| compound | symmetry | system | experiment | theory | remark | result |
|---|---|---|---|---|---|---|
| Bi2AgRuO6 | R3 | - | - | AM05 | - | volume 14.0 Å³ per atom |
| Ta3NbV2C6 | P3m1 | - | - | GGA-PBEsol | - | density of states within about 0.4 eV of the Fermi level 0.400 states/eV per atom; shear modulus (Hill average) 222.8 GPa; Young's modulus (Hill average) 544.8 GPa; elastic constant C11 609.6 GPa; elastic constant C12 174.4 GPa; elastic constant C13 201.5 GPa |
| V2CdZnCu2O8 | C2/m | +3% equibiaxial strain in (001) | - | PET-OMat-S (machine-learned potential) | - | volume 12.8 Å³ per atom |
| PbMg2O4 | Fd-3m | - | - | HSE | - | electron effective mass 0.24 electron masses |
| WTiSi2C4 | P3m1 | - | - | GGA-PBEsol | - | density of states within about 0.2 eV of the Fermi level 0.382 states/eV per atom; shear modulus (Hill average) 74.13 GPa; Young's modulus (Hill average) 198.9 GPa; elastic constant C11 347.2 GPa; elastic constant C12 122.1 GPa; elastic constant C13 140.9 GPa |
| rhombohedral perovskite lanthanum aluminate | - | -3% equibiaxial strain in (0001) | unstrained LaAlO3 (R-3c): volume = 11.05 Å³/atom (diffraction) | PBEsol+D3(BJ) | - | volume 10.1 Å³ per atom |
| merenskyite (palladium ditelluride) | - | -2.25% strain applied along the [0001] axis | - | HSE | without LO-TO splitting | highest zone-center phonon 187 cm⁻¹ |
| AlGaInN3 | P3m1 | - | - | r²SCAN | without LO-TO splitting | highest zone-center phonon 764 cm⁻¹ |
| Hf4GaPbAs6 | I-42m | - | - | rev-vdW-DF2 | - | formation energy -0.56 eV per atom |
| Mg4CdO5 | I-4m2 | +2.25% shear, axes [001] and [100] | - | HSE | - | calculated band gap 3.34 eV |
| BeZnPb2Sb2As2 | P1 | - | - | PET-MAD-S 1.6 (machine-learned potential) | - | formation energy -0.05 eV per atom |
| AlInCdTe4 | I-4 | - | - | HISS+SOC | - | volume 34.4 Å³ per atom |
| Ag2K2CsH5 | C2/m | lattice parameters set to CsK2Na2H5 values | - | HSE | - | calculated smallest direct gap 2.752 eV |
| RhCaO6I | P312 | - | - | r²SCAN | without LO-TO splitting | highest zone-center phonon 673 cm⁻¹ |
| Sr3Si5 | P-62m | - | - | GGA-PBEsol | - | density of states within about 0.2 eV of the Fermi level 0.380 states/eV per atom; shear modulus (Hill average) 36.75 GPa; Young's modulus (Hill average) 88.27 GPa; elastic constant C11 102.0 GPa; elastic constant C12 22.28 GPa; elastic constant C13 27.58 GPa |
| RbLiTeI6 | P312 | - | - | HISS | - | elastic constant C33 9.00 GPa; elastic constant C44 3.90 GPa; Poisson's ratio (Hill average) 0.306; longitudinal speed of sound in a polycrystal 1.874 km/s; transverse speed of sound in a polycrystal 0.990 km/s; elastic Debye temperature 91.97 K |